Mg2IrPt (Fm-3m, no. 225); DFT (r2SCAN); imaginary part of the interband dielectric function at 3 eV: 7.6; imaginary part of the interband dielectric function at 5 eV: 5.6
RaLaZnAmO5 (Fmmm); DFT (r2SCAN); 6d-projected electron count per Am site in the occupied bands: 1.2; occupied Am 6d band center relative to the valence band maximum: -3.73 eV; 5f-projected electron count per Am site in the occupied bands: 6.2; occupied Am 5f band center relative to the valence band maximum: -0.77 eV; 2p-projected electron count per O site in the occupied bands: 5.0; occupied O 2p band center relative to the valence band maximum: -3.12 eV
perovskite NaOsO3; DFT (r2SCAN); K/G: 1.69; speed of longitudinal sound waves: 6.11 km/s; v_t: 3.51 km/s; mean acoustic wave velocity: 3.90 km/s; Debye characteristic temperature: 525 K; κ_min: 1.5 W/m·K; vs observed: Debye temperature 462.4 K (powder, calorimetric, relaxation calorimetry)
Ga2VI8 (C2/m, no. 12); r2SCAN+U+rVV10; first-neighbor distance r(Ga–I): 2.52 Å; first-neighbor distance r(V–I): 2.86 Å
Tl2CaPbBr6 (P21/c); r2SCAN+rVV10; EFG V_zz (Pb): 3.13 ×10²¹ V/m²; EFG asymmetry parameter η at the Pb site: 0.89
Sc4S3 (Cmmm, no. 65); DFT (r2SCAN); average Bader charge of Sc: 1.32 e; average Bader charge of S: -1.76 e
Na3Ce2AcTe6 (C2/m, no. 12); r2SCAN+rVV10; calculated band gap E_g: 1.06 eV
Pb2Sb2S5 (Pnma, no. 62); r2SCAN+rVV10 shifted to the HSE06 gap; calculated absorption edge offset above E_g: 0.11 eV; direct absorption onset at α = 10 μm⁻¹: 2.10 eV; direct optical absorption coefficient α at λ = 589 nm: 10 per μm; maximum theoretical PV efficiency for a 0.5-micrometer-thick absorber (direct absorption only): 27.3 %
Ti3Nb2Rh2 (I4/mmm, no. 139); DFT (r2SCAN); C_abs/V of a small sphere in water (400–700 nm): 13 μm²/μm³; C_abs/V of a small sphere in water (700–1350 nm): 3.2 μm²/μm³
Sc2Rh5AuB2 (P4/mbm, no. 127); DFT (r2SCAN); average Bader charge of Sc: 1.67 e; average Bader charge of Rh: -0.53 e; average Bader charge of Au: -0.51 e; average Bader charge of B: -0.09 e
Mg2ScSe3 (C2/m, no. 12); DFT (r2SCAN); logarithmic volume derivative of the magnetic moment: 1.27; bulk modulus (K): 67.3 GPa
Li4NpO5 (I4/m, no. 87); DFT (r2SCAN); magnitude of the spin contribution to the neptunium magnetic moment in the presence of SOC: 0.89 μ_B
CdRhTeO6 (P-31c, no. 163); r2SCAN shifted to the HSE06 gap; calculated absorption edge offset above E_g: 0.08 eV; direct absorption onset at α = 10 μm⁻¹: 1.74 eV; direct optical absorption coefficient α at λ = 589 nm: 32 per μm; maximum theoretical PV efficiency for a 0.5-micrometer-thick absorber (direct absorption only): 22.8 %
alpha-RhBi2; DFT (r2SCAN); imaginary part of the interband dielectric function at 3 eV: 23; imaginary part of the interband dielectric function at 5 eV: 7.1
NdMg2Cu9 (P63/mmc); DFT (r2SCAN); shortest Cu–Cu distance: 2.45 Å; first-neighbor distance r(Mg–Cu): 2.85 Å; first-neighbor distance r(Nd–Cu): 2.89 Å
La2GeSi (Amm2, no. 38); DFT (r2SCAN); shear modulus μ: 40.5 GPa; E-modulus: 101 GPa; Poisson's coefficient ν: 0.25; density: 5.96 g/cm3; bulk modulus (K): 64.8 GPa; universal anisotropy index A^U: 0.62